GGA-PBEsol run on ordered CdS0.5Se0.5 (P3m1, #156), neutral antisite sulfur on the selenium sublattice (S_Se), 36-atom host supercell finished: calculated maximum gap around the Fermi energy = 0.664 eV, calculated highest occupied to lowest unoccupied eigenvalue gap = 0.664 eV
r²SCAN run on dirhodium trioxide (Rh2O3) (R-3c, #167) finished: calculated maximum gap around the Fermi energy = 0.902 eV, calculated highest occupied to lowest unoccupied eigenvalue gap = 0.902 eV [experiment: optical gap 1.22 eV (Rh2O3-I, corundum, indirect, weak transition near 830 nm, reflectance)]
GGA-PBE run on ordered Sc0.25In0.375Al0.375N (Cmm2, #35), neutral vacant aluminum site (Va_Al) (site 2 of 2), 32-atom host supercell (remark: doubtful: the moment doesn't fit the electron count, so bands are partly filled on this k-mesh) finished: calculated maximum gap around the Fermi energy = 0.452 eV, calculated highest occupied to lowest unoccupied eigenvalue gap = 0.000 eV
HSE06 run on BaSrTiSnO6 (Pmm2, #25), neutral titanium self-interstitial (Ti_i), 30-atom host supercell finished: calculated maximum gap around the Fermi energy = 3.589 eV, calculated highest occupied to lowest unoccupied eigenvalue gap = 0.755 eV
GGA-PBEsol run on ordered Sn0.5Si0.5O2 (P21, #4), substitutional bismuth impurity at the tin site (Bi_Sn), sublattice concentration 1/4 finished: calculated maximum gap around the Fermi energy = 1.839 eV, calculated highest occupied to lowest unoccupied eigenvalue gap = 0.151 eV
rSCAN run on ordered In0.6Ga0.2Al0.2P (Imm2, #44) finished: calculated maximum gap around the Fermi energy = 1.533 eV, calculated highest occupied to lowest unoccupied eigenvalue gap = 1.533 eV
GGA-PBEsol run on Li2ZnSnS4 (I-4) finished: calculated maximum gap around the Fermi energy = 2.063 eV, calculated highest occupied to lowest unoccupied eigenvalue gap = 2.063 eV [experiment: Li2ZnSnS4 (Pc): band gap 2.87 eV (powder, diffuse reflectance)]
HSE06@PBE run on ordered GaTe0.5Se0.5 (P3m1, #156) finished: calculated maximum gap around the Fermi energy = 0.766 eV, calculated highest occupied to lowest unoccupied eigenvalue gap = 0.766 eV [experiment: GaTe0.5Se0.5 (alloy, monoclinic, C2/m): band gap 1.8 eV (nanostructure, photoluminescence)]